Q: What does r2SCAN-L give for ordered Zr0.75Ti0.25S2 (#215) (remark: doubtful)?
A: The electron effective mass is 0.87 m₀.

Q: What does r2SCAN give for SnInZnN3 (#9)?
A: The mean atomic volume is 14.2 A^3/atom.

Q: What does PBEsol give for PbO2 (#62) (+1% uniaxial strain along [010])?
A: The mean atomic volume is 13.4 A^3/atom.
Experimentally, unstrained PbO2 (P42/mnm) has a volume of 13.88 Å³/atom (diffraction).

Q: What does vdW-DF2 give for Ge3PbC6 (#160)?
A: The mean atomic volume is 13.5 A^3/atom.

Task: estimate the vdW-DF2 result for Pt2ZnSi2 (C2/m).
Answer: calculated band gap 0.00 eV

Task: estimate the HSE06+D3 result for C10H14MgN4O8 (#2) (+1.5% biaxial strain in the (001) plane, other dimensions held).
Answer: calculated band gap 4.84 eV

Q: What does WC give for rock-salt YN (Fm-3m)?
A: The bulk modulus K is 171 GPa.

Q: What does r2SCAN give for MgCa2S3 (#164)?
A: The lowest q = 0 optical phonon frequency ν_opt (minus sign if imaginary) is 126.3 1/cm.